DFT results

Task: estimate the HSE06+D3(BJ) result for C₆H₁₈B₃Cl₆N₃Pb₃ (space group R3c).
Answer: volume 13.9 Å³ per atom

Q: What does PET-OMat-S (machine-learned potential) give for cubic BaTiO₃ (space group Pm3̄m) (at p = 4 GPa)?
A: The volume is 12.8 Å³ per atom.
Measurements on BaTiO3 (Pm-3m) at ambient pressure find a volume of 12.89 Å³/atom (diffraction).